Computed values

Cs$_{3}$NbO$_{8}$ in I$\bar{4}$2m, no. 121 by r²SCAN with independent particles and HSE06's gap, at 589 nm → Δn at 589 nm (for hν < direct E$_{g}$) 0.066, real part of the refractive index at 589 nm (provided the direct gap exceeds the photon energy) 1.75
ZnCu$_{2}$I$_{2}$Cl$_{4}$ in P2, no. 3 by hybrid DFT (HSE06) → calculated E$_{gap}$ 0.57 eV
Rb$_{3}$GeS$_{3}$ in C2/m, no. 12 by r²SCAN+rVV10 (remark: without LO-TO splitting) → highest-frequency Γ mode without LO–TO splitting 388 cm-1
ZnBr$_{3}$Cl in P2$_{1}$/m, no. 11 by DD-RSH-CAM with spin-orbit coupling → calculated E$_{gap}$ 4.06 eV
MnBa$_{2}$NaH$_{6}$ in Fm$\bar{3}$m, no. 225, no spin by DFT (r2SCAN) → mass per unit volume 4.61 g cm⁻³, cohesive energy 2.64 eV atom⁻¹
BaBiBS4 in C2/m by hybrid DFT (HSE06) → calculated minimum vertical gap between the valence and conduction bands 2.92 eV [experiment: band gap 2.34 eV (experimental value quoted from Geng et al.)]
ZrCuSiAs-type ZnLaAsO, temperature: 300 by Boltzmann equation in PET-MAD (on a structure that the potential relaxed and DFT didn't) → phonon mean free path at 50% cumulative lattice thermal conductivity at 300 K (BTE, machine-learning potential) 21.1 nm
BaGa3Al2 in I4/mmm by DFT (r2SCAN) → mass per unit volume 4.86 g cm⁻³, formation energy ΔE$_{cp}$ relative to the most competing phases 110 meV per atom, cohesive energy 3.24 eV atom⁻¹, total density of states (TDOS) at E$_{F}$ 0.34 per eV per atom
Lu$_{2}$TeO$_{6}$ in P4$_{2}$/mnm, no. 136 by hybrid DFT (HSE06) → enthalpy of formation -2.54 eV atom⁻¹
InCu$_{2}$Y in P6$_{3}$/mmc, no. 194 by DFT (r2SCAN) → mass per unit volume 7.40 g cm⁻³, formation energy ΔE$_{cp}$ relative to the most competing phases 40 meV per atom, cohesive energy 3.94 eV atom⁻¹, total density of states (TDOS) at E$_{F}$ 0.58 per eV per atom
Li4H3F in P3m1 by DFT (r2SCAN) → calculated E$_{gap}$ 4.90 eV
antifluorite Rb$_{2}$O by r²SCAN, averaged at 300 K → mean hole effective mass m$_{h}$* 4.33 m₀